Calculated properties

[DFT (PBEsol)] AlSc3O6 in R3, under 9 GPa pressure: calculated band gap = 4.4 eV
[optB88-vdW] MoHfN2 in P4/mmm: calculated band gap = 0.0 eV
[rVV10] RhC6N6H3 in P-31m, (0001) biaxial strain, ε∥ = +2.4%, ε⊥ = 0: calculated band gap = 4.9 eV
[hybrid DFT (HSE06)] CdZnTe2 in Pmn21: calculated band gap = 1.7 eV
[evGW0@r2SCAN] MgSr3Ba4Ge4 in Pm: calculated band gap = 0.2 eV
[DFT (LDA)] MnLiAgAsTe4 in I-4: calculated band gap = 0.0 eV
[r2SCAN+rVV10] PtSnTiSe6 in P312: calculated band gap = 0.4 eV
[LDA+U] Ga3CuNd in I4mm: calculated band gap = 0.0 eV
[MS2] W in Fd-3m: calculated band gap = 0.0 eV; vs experiment: W (Im-3m): band gap 0 eV (a metal, no gap)
[DFT (PBEsol)] K2I3BrF2 in I4mm: calculated band gap = 0.7 eV
[optB88-vdW] AlGaRh2V2 in P-6m2: calculated band gap = 0.0 eV
[HSE12s] YGe2 in P6/mmm: calculated band gap = 0.0 eV; vs experiment: YGe2 (phase not stated): band gap 0 eV (a metal, no gap)
[SCAN0] arsenic monoselenide in P2_1/c, ε = +2% along [010], all other strain components zero: calculated band gap = 2.7 eV; vs experiment: unstrained AsSe (amorphous): optical gap 2.0 eV (approximate)
[DSH] wurtzite CdTe in P63mc: calculated band gap = 1.7 eV; vs experiment: CdTe (P63mc): band gap 1.47 eV (film, UV-Vis absorption)
[hybrid DFT (HSE06)] NiPtCoSi6 in P3m1: calculated band gap = 0.0 eV
[r2SCAN-L] C5H4N2O3S2 in P-1: calculated band gap = 2.2 eV
[hybrid DFT (HSE06)] CdGeCl4 in C2/m: calculated band gap = 4.0 eV
[DFT (PBEsol)] Ir2TaMg in P4/mmm: calculated band gap = 0.0 eV
[hybrid DFT (HSE06)] Sr2AuCuP2 in P-6m2, on the lattice of Sr2NiCuP2: calculated band gap = 0.0 eV
[PBEsol+DMFT] Cu4PtCo2 in P1: calculated band gap = 0.0 eV
[DFT (r2SCAN)] bismuth oxyselenide in I4/mmm: calculated band gap = 0.8 eV
[TM] caesium hexafluoroiridate(IV) in Fm-3m, (111) plane strained biaxially by +3%: calculated band gap = 0.0 eV
[hybrid DFT (HSE06)] Ru4SiGe in Pmc2_1: calculated band gap = 0.0 eV
[hybrid DFT (HSE06)] NiSiS2Se in C2/m: calculated band gap = 2.2 eV